According to DFT (r2SCAN), rhombohedral In₃Co₄Mn (R-3m, No. 166) (+0.5% biaxial strain in the (0001) plane) (remark: doubtful) has a volume of 14 Å³ per atom.

At the DFT (LDA) level, trigonal Ir₂PdSi₂ (P-3m1, No. 164) shows a volume of 14 Å³ per atom.

At the DFT (PBEsol) level, trigonal ordered Mg₀.₂₅Cd₀.₇₅Se₀.₂₅Te₀.₇₅ (P3m1, No. 156) shows a volume of 32 Å³ per atom.

At the PET-OMat-S (machine-learned potential) level, tetragonal Sn₂Ru (I4/mcm, No. 140) (-0.8% uniaxial strain along [100]) shows a volume of 20 Å³ per atom. In experiments on unstrained Sn2Ru (I4/mcm), the volume is 19.37 Å³/atom (diffraction).

According to rMS-RPBEl, tetragonal Ga₂ZnCuRh₄ (P4/mmm, No. 123) has a volume of 13 Å³ per atom.

At the DFT (r2SCAN) level, Ba3Cu (Cmmm) shows a volume of 54 Å³ per atom.

At the DFT (r2SCAN) level, rhombohedral Gd₂C (R-3m, No. 166) shows a volume of 24 Å³ per atom.

According to DFT (PBEsol), cubic Zr₆Hf₂ON (Fm-3m, No. 225) (-0.5% uniaxial strain along [110]) has a volume of 18 Å³ per atom.

According to AM05, cubic SnAuCd (F-43m, No. 216) has a volume of 23 Å³ per atom.

At the DFT (PBEsol) level, Sr2SiO4 (I4/mmm) shows a volume of 12 Å³ per atom.

According to DFT (r2SCAN), Ta5Mn4Ir (P4/mmm) (+2.4% uniaxial strain along [110]) has a volume of 15 Å³ per atom.

At the DFT (r2SCAN) level, monoclinic Ga₄CaO₇ (C2/c, No. 15) (+1% uniaxial strain along [010]) shows a volume of 14 Å³ per atom. Experimentally, unstrained Ga4CaO7 (C2/c) has a volume of 13.36 Å³/atom (diffraction).

According to DFT (PBEsol), La3Li2Sn2 (Immm) has a volume of 28 Å³ per atom.

At the rVV10 level, trigonal Pt₂VSSe₅ (P3m1, No. 156) (no spin) shows a volume of 21 Å³ per atom.

At the r2SCAN+D3(BJ)-ATM level, tetragonal Zn₅RuSc (P4/mmm, No. 123) (+2.4% biaxial strain in the (001) plane) shows a volume of 17 Å³ per atom.

At the N12 level, Ga5AlAs4Sb2 (P3m1) (-2.4% biaxial strain in the (0001) plane) shows a volume of 24 Å³ per atom.